compound; space group; case; theory; remark; result; measured
FGaS; P3m1; 2D sheet, 2-layer stack; HSE06+D3(BJ); -; calculated electronic band gap 1.21 eV; -
C₄Hf₅N₂Zr; P3m1; neutral vacant C site (site 3 of 4), 48-atom host supercell, chemical potentials taken from the elemental phases; r²SCAN+SOC; doubtful: it includes the strain energy of another functional's geometry; formation energy E_f 2.02 eV; -
BaIn₂Ir₄Sn₄; I4̄2m; (0 0 1) slab, 9.6 Å slab; optPBE-vdW; doubtful: it includes the strain energy of another functional's geometry; surface energy per unit area 1.22 J/m²; -
Ag₂Ba₂Se₅Th; C2/m; (1 0 0) slab, 6.3 Å slab; PBEsol; -; calculated electronic band gap 0.50 eV; -
BaCo₂Rh₂Sn₄Sr; Imma; -; HSE06; -; E_f -0.30 eV per atom; -
As₂Co₂CuO₈; P1̄; (0 0 1) slab, 6.2 Å slab; HSE06; -; "average distance from each atom to its closest neighbor 1.742 Å; height difference between the highest and lowest nuclei in the film 4.837 Å; closest atom–atom distance 1.661 Å"; -
D019 Fe₃Ge; P6₃/mmc; substitutional Ru on the Fe site, 1 out of 18; AM05; -; "electronic density of states near the Fermi level (within about 0.4 eV) 0.901 states/eV per atom; DOS spin polarization near EF -26.55 %; net spin magnetisation per cell 36.02 Bohr magnetons; largest atomic spin magnetic moment 2.182 Bohr magnetons"; -
BaCaPbSrTe₄; P2/m; -; r²SCANh; -; V/N 37.4 A^3/atom; -
GeNi₅S₂; I4/mmm; neutral Ge-on-S antisite, 32-atom simulation cell; r²SCAN+rVV10; -; electronic density of states near the Fermi level (within about 0.4 eV) 0.540 states/eV per atom; -
Co2Al5; P63/mmc; -; PBEsol; -; electronic density of states near the Fermi level (within about 0.4 eV) 0.282 states/eV per atom; -
CeOs₂Si₂; I4/mmm; (1 0 0) slab, 4.2 Å slab; BEEF-vdW; doubtful; electronic density of states near the Fermi level (within about 0.2 eV) 1.496 states/eV per atom; -
Sc5SbSe5; C2/m; (100) surface, 11.5 Å film; LDA; doubtful: it includes the strain energy of another functional's geometry; surface energy per unit area 1.48 J/m²; -
RaCa2Sb2; P-3m1; Sn substituting for Sb, 1 in 12; r2SCAN; -; substitutional energy 2.16 eV; -
hexagonal diamond Si; P63/mmc; Te substituting for Si, 1 in 72; vdW-DF2; -; "calculated maximum bandgap in the neighbourhood of the Fermi energy 0.391 eV; calculated electronic gap between occupied and empty levels 0.000 eV"; undoped Si (4-layer polytype, P63/mmc): band gap = 1.2 eV (optical transmission)
Br₃Cl₃HgInTl; P1; -; SevenNet-l3i5 (machine-learned potential); -; E_f -0.90 eV per atom; -
Au₄CuPd₃; C2/m; (0 1 0) slab, 8.0 Å slab; HISS; -; electronic density of states near the Fermi level (within about 0.2 eV) 0.174 states/eV per atom; -
sodium hydrogen sulfide; R3m; (112̄0) slab, 11.1 Å slab; r2SCAN; -; E_vac − E_CBM 1.81 eV; -
Ca2AgIn; Fm-3m; -; HSE06; -; electronic density of states near the Fermi level (within about 0.4 eV) 0.523 states/eV per atom; -
AuBr₆K; P1̄; -; M06-SX; -; "calculated maximum bandgap in the neighbourhood of the Fermi energy 2.670 eV; calculated electronic gap between occupied and empty levels 2.670 eV"; -
BaInP; Pnma; (100) surface, 3.8 Å film; r2SCAN; -; valence band maximum below the vacuum level 3.16 eV; -
Ti2V2C3; C2/m; (001) surface, 9.9 Å film; PBEsol; -; surface energy per unit area 2.64 J/m²; -
AsCuSe₂; Pnma; neutral Cu self-interstitial, 32-atom simulation cell; HSE06+D3(BJ); -; "calculated maximum bandgap in the neighbourhood of the Fermi energy 0.411 eV; calculated electronic gap between occupied and empty levels 0.000 eV"; -
Hf₄Pd; I4/mmm; (1 1 0) slab, 9.0 Å slab; LDA; -; electronic density of states near the Fermi level (within about 0.2 eV) 1.086 states/eV per atom; -
V2O5; Cc; neutral O vacancy (site 5 of 5), 28-atom cell; r2SCAN; -; "mean radial displacement of the defect's first coordination shell (positive outward) 1.379 Å; maximum host-atom displacement 1.380 Å"; -